According to PET-OMAD-S (machine-learned potential), SiSn in C2/c has a largest normal-mode wavenumber at the simulation cell's Brillouin-zone center of 466.9 cm^-1. According to mBEEF, Ta5NbC3 in Cm has a ΔH_f of -0.56 eV per atom. According to PBEsol, Ba2VSbO6 in Fm-3m (remark: without LO-TO splitting) has a highest-frequency Γ mode without LO–TO splitting of 590 cm^-1. At the PBEsol level, Ga6PAs4Sb in P3m1 shows a ΔH_f of -0.26 eV per atom. According to AM05, Pt2Ge2TeS in P21 (external pressure of 5 GPa) has an atomic volume of 18.3 A^3/atom. At the r2SCAN level, ThSi2-type yttrium disilicide (uniaxial strain ∥ [100]: +1.5%) shows a density of states within about 0.2 eV of the Fermi energy of 0.418 states/eV per atom, a total energy per atom referenced to zero strain of 1.049 meV atom⁻¹ and a tension-positive uniaxial stress of 1.024 GPa. At the HSE06 level, NaIn3P2Te2 in P-4m2 (remark: without LO-TO splitting) shows a highest-frequency Γ mode without LO–TO splitting of 314 cm^-1. At the optB86b-vdW level, Pt2Rh3Al5 in P4/mmm (remark: doubtful: it includes the strain energy of another functional's geometry) shows a ΔH_f of -1.00 eV per atom. According to PET-MAD-S 1.6 (machine-learned potential), wurtzite SiGe (external pressure of 2 GPa) (remark: without LO-TO splitting) has a highest-frequency Γ mode without LO–TO splitting of 425 cm^-1. As measured, Si0.5Ge0.5 (diamond-type random alloy, Fd-3m) has a highest zone-centre phonon of 490 cm⁻¹ (film, 300 K, Raman scattering). According to rVV10, KTlPdCl3Br in Pm has an atomic volume of 30.4 A^3/atom. At the r2SCAN level, Ti2NbIn in Fm-3m shows a ρ(300 K) of 25.9 μΩ-cm. According to PBEsol, CsLaS2 in R3m has an average ε_∞ of 4.975, an isotropically averaged refractive index n(λ → ∞) of 2.231 and a linear birefringence (e-ray index minus o-ray index) of -0.159. According to PBEsol, Mg5ZnTeS2Se3 in P1 has an atomic volume of 25.2 A^3/atom. According to r2SCAN, Ca4Zn4Si3Ge in Imm2 has a crystallographic density D_x of 3.780 g/cm^3, an average nearest-neighbor distance of 2.676 angstrom, a lattice parameter along the a axis of 4.207 angstrom, a cell parameter along the b axis of 16.57 angstrom, a c of 7.292 angstrom and an average distance from Si to its 3 nearest neighbors of 2.423 angstrom. According to PET-OMAD-S+D3(BJ) (machine-learned potential), Li2TiI6 in R-3 (remark: without LO-TO splitting) has a highest-frequency Γ mode without LO–TO splitting of 303 cm^-1. According to BEEF-vdW, BaPd2Si in R-3m has an atomic volume of 23.3 A^3/atom. At the r2SCAN+rVV10+SOC level, ScSeCl in Pmmn shows an atomic volume of 24.7 A^3/atom. According to HISS+SOC, GaBrI2 in C2/m (external pressure of 1.5 GPa) has a theoretical smallest valence-to-conduction band gap at the same k-point of 3.523 eV. According to PBEsol, Sr2AlO4 in I4/mmm has an elastic stiffness c44 of 54.62 GPa, a Poisson's ratio from the Hill-averaged bulk and shear moduli of 0.288, a polycrystalline longitudinal elastic wave velocity v_l of 6.370 km/s, a speed of sound (shear waves, polycrystal) of 3.475 km/s and an elastic Debye temperature θ_D of 495.4 K. At the r2SCAN level, Pt10SnGe in P-1 shows a density of states within about 0.4 eV of the Fermi energy of 0.763 states/eV per atom. According to r2SCAN+D3(BJ), Ca2P2O7 in C2/m has an atomic volume of 12.9 A^3/atom. Experiment gives Ca2P2O7 (P41) a volume of 12.27 Å³/atom (diffraction). According to HSE06, Hg3Zn3Se4Te2 in Cm (external pressure of 0.5 GPa) has a theoretical band-gap energy of 0.80 eV. At the r2SCAN level, Al4As3Bi in P-43m (using the Ga4As3Bi cell parameters) shows a softest optical mode frequency at q = 0 (negative if unstable) of 74.51 cm^-1. According to PBEsol, Mg2Pd in P-3m1 has a product of resistivity and electron mean free path in the ab plane of 9.386 10⁻¹⁶ Ω m², an out-of-plane (c-axis) ρλ product of 9.963 10⁻¹⁶ Ω m², a Poisson's ratio from the Hill-averaged bulk and shear moduli of 0.314, a polycrystalline longitudinal elastic wave velocity v_l of 4.716 km/s, a speed of sound (shear waves, polycrystal) of 2.457 km/s and an elastic Debye temperature θ_D of 317.4 K. According to HSE06, Mg2Cu3S4Te in R3m (uniaxial strain ∥ [0001]: +3%, transverse dimensions constant) has a density of states within about 0.2 eV of the Fermi energy of 0.502 states/eV per atom, a total energy per atom referenced to zero strain of 5.385 meV atom⁻¹ and a tension-positive uniaxial stress of 2.714 GPa. At the LDA level, HfZrTi2N4 in Cmmm shows an atomic volume of 10.4 A^3/atom. According to r2SCAN, NbMoGe2 in P3m1 has a ρ(300 K) of 49.5 μΩ-cm. According to WC, Pb2TeSe6 in C2/m (remark: doubtful) has a density of states within about 0.4 eV of the Fermi energy of 0.311 states/eV per atom. At the r2SCAN level, β-tin in I41/amd (uniaxial strain ∥ [100]: -1.2%) shows a softest optical mode frequency at q = 0 (negative if unstable) of 47.17 cm^-1, a dimensionless electron–phonon coupling λ_el-ph of 0.793 and an electron mean free path at 300 K of 8.649 nm. When unstrained Sn (I41/amd) is measured, the electron–phonon coupling constant is 0.6 (by McMillan's formula, inverted McMillan formula from Tc and the Debye temperature). At the HSE06 level, L10 FePt in P4/mmm (+2% uniaxial strain along [100]) shows a density of states within about 0.2 eV of the Fermi energy of 0.426 states/eV per atom, a spin polarisation in the vicinity of the Fermi level of -52.45 %, a maximum site-projected spin moment of 3.514 μ_B, a total energy per atom referenced to zero strain of 4.114 meV atom⁻¹ and a tension-positive uniaxial stress of 4.769 GPa. When FePt (P4/mmm) is measured, the ordered moment is 2.8 μB (for Fe, by neutron diffraction, on a bulk sample). According to DD-PBE0, IrSF in P3m1 (external pressure of 4 GPa) has a theoretical smallest valence-to-conduction band gap at the same k-point of 2.833 eV. According to BLYP, IrPdO4 in Cmmm (remark: doubtful: it includes the strain energy of another functional's geometry) has a ΔH_f of -0.65 eV per atom.